tetragonal Hf1 Mo7 [P4/mmm, tetragonal] | LDA | theoretical bandgap: 0.0 eV
monoclinic F6 In1 Sb1 [C2/m, monoclinic], ε_[100] = +3%, uniaxial | mTASK | theoretical bandgap: 4.1 eV
monoclinic Cu2 O7 P2 [P2₁/c, monoclinic] | PBEsol+U | theoretical bandgap: 1.3 eV
monoclinic Ga1 In5 P4 Sb2 [Pm, monoclinic] | HSE06 | theoretical bandgap: 0.3 eV
SrTl2MoWO8 [R3m] | HSE06 | theoretical bandgap: 4.9 eV
monoclinic As1 At3 P2 Sr6 [C2/m, monoclinic], ε_[100] = +2%, uniaxial | vdW-DF2 | theoretical bandgap: 1.5 eV
orthorhombic C₅H₃I₂N [Fmm2, orthorhombic], at 2 GPa | PBEsol0 | theoretical bandgap: 4.4 eV
triclinic S3 Se1 Si2 [P-1, triclinic], P-1 ordered phase, 0% dissimilar pairs | RS-DDH | theoretical bandgap: 4.4 eV
cubic Ge1 Ir2 Mn1 [Fm-3m, cubic], in the ZnIr₂Ge lattice | PBEsol+DMFT | theoretical bandgap: 0.0 eV
orthorhombic Cu1 F1 O1 [Pna2₁, orthorhombic] | rVV10 | theoretical bandgap: 0.0 eV
delafossite CuScO2 [R-3m] | r²SCAN+D3(BJ) | theoretical bandgap: 2.5 eV; vs expt.: optical gap 3.88 eV (3-layer polytype, powder, UV-vis absorption spectra)
orthorhombic Mo1 Nb1 S8 W2 [Pmm2, orthorhombic], strained +2.4% in shear between [001] and [100] | GFN1-xTB (tight binding) | theoretical bandgap: 0.0 eV
Ge-III | PBEsol | theoretical bandgap: 0.4 eV
L10 CoPt [P4/mmm, tetragonal], strained +3.38% in shear between [100] and [001] | SOGGA | theoretical bandgap: 0.0 eV; vs expt.: unstrained CoPt (phase not stated): band gap 0 eV (metallic, no gap)
C22H18O2 [P-1] | HSE06+D3(BJ) | theoretical bandgap: 3.1 eV
tetragonal Al3 Mo2 [I4/mmm, tetragonal], +2.4% (001) biaxial strain | WC | theoretical bandgap: 0.0 eV
tetragonal Ag1 Ga5 In1 [P4/mmm, tetragonal], +2.4% (110) biaxial strain | HSE06 | theoretical bandgap: 0.0 eV
cubic Al1 Mo1 Ni1 Ta1 [F-43m, cubic] | PBEsol | theoretical bandgap: 0.0 eV
orthorhombic Al1 As3 Ga3 N1 [Pmm2, orthorhombic] | PBEsol+D3 | theoretical bandgap: 0.0 eV
tetragonal Ca1 Nb2 O8 Zr1 [I-4m2, tetragonal], strained +3% in shear between [110] and [001] | PBEsol | theoretical bandgap: 3.2 eV
RbFeGaF6 [P312], +1.2% shear strain between [0001] and [1-100] | HSE06 (remark: doubtful: the cells may differ in a second way, such as a distortion that only some of them made, so their differences needn't come from the stated change) | theoretical bandgap: 3.6 eV
monoclinic CH₇N₇O₄ [Pc, monoclinic], -0.75% (001) biaxial strain | B3LYP | theoretical bandgap: 4.0 eV
MnFe2MgN [P4/mmm], +1% biaxial strain in the (001) plane | HSE06 | theoretical bandgap: 0.0 eV
Nb3In [Pm-3n], +1.5% uniaxial strain along [110] | HSEsol | theoretical bandgap: 0.0 eV; vs expt.: unstrained Nb3In (Pm-3n): band gap 0 eV (a metal, no gap)